With MACE-MPA-0 (machine-learned potential), we obtain for a neutral bromine interstitial (Br_i) in KO3Br in R3m (45-atom cell, from the pure elements) a formation energy of 0.84 eV.

With DFT (PBEsol), we obtain for the (100) facet of Ni3Co2Fe in C2/m (4.0 Å film) a density of states N(E) averaged over approximately E_F ± 0.2 eV of 1.075 states/eV per atom, an electron spin polarization in an energy window around E_F of -75.30 % and a largest single-site spin moment (m_max) of 2.826 μ_B.

Calculations on the (001) facet of CuAg in P4/nmm (21.5 Å film) with r2SCAN meta-GGA yield an average nearest-neighbor distance ⟨d_NN⟩ of 2.592 Å, a film thickness measured between the outermost atomic centers of 19.73 Å and a shortest interatomic distance of 2.482 Å.

Calculations on a gallium-on-tin substitution (Ga_Sn) (4-fold site) in Sn3N4 in I4_1/amd (1 in 12) with mBJ yield a calculated widest gap in the density of states around E_F of 1.278 eV and a calculated HOMO-LUMO gap of 0.000 eV. Measurements on undoped Sn3N4 (γ, spinel, Fd-3m) find a band gap of 1.6 eV (direct, approximate).

With DFT-LDA, we obtain for a carbon-on-nitrogen substitution (C_N) (site 3 of 8) in Ge2Sn3SiN8 in Pm (6.25% C) a calculated HOMO-LUMO gap of 0.398 eV.

Calculations on the (10-11) facet of CaAl2Si2-type Cd2BaAs2 (7.1 Å film) with DFT (PBE) yield an average nearest-neighbor distance ⟨d_NN⟩ of 2.815 Å, a film thickness measured between the outermost atomic centers of 4.413 Å and a shortest interatomic distance of 2.668 Å.

With r2SCAN meta-GGA, we obtain for BiAgBa in P6_3/mmc a unit-cell parameter a of 4.983 Å and a lattice constant c of 9.347 Å. In the lab, BiAgBa (P63/mmc) shows a = 4.949, c = 9.132 Å (powder XRD).

With DFT-LDA, we obtain for NaLi7B4O10 in P1 a harmonic average of the effective mass of holes over crystal directions of 2.801 m_0.

With DFT (PBEsol), we obtain for a zinc-on-aluminum substitution (Zn_Al) (next to 8 Al, 1 Nb and 3 Ti) in Al6NbTi in C2/m (8.33% Zn) a density of states N(E) averaged over approximately E_F ± 0.4 eV of 0.377 states/eV per atom.

Calculations on a neutral Hf vacancy in Hf3As2S3 in P-62m (24-atom cell) with r²SCAN+SOC (remark: doubtful: the average over energy may be far from the value at the Fermi level itself, and can even change the other way) yield a density of states N(E) averaged over approximately E_F ± 0.4 eV of 0.103 states/eV per atom.

With DFT (PBE), we obtain for the (110) facet of Al2NiCo in P4/mmm (4.1 Å film) a specific surface energy of 1.88 J m-2.

With r2SCAN meta-GGA, we obtain for α-MoSi2 a density of states N(E) averaged over approximately E_F ± 0.2 eV of 0.072 states/eV per atom.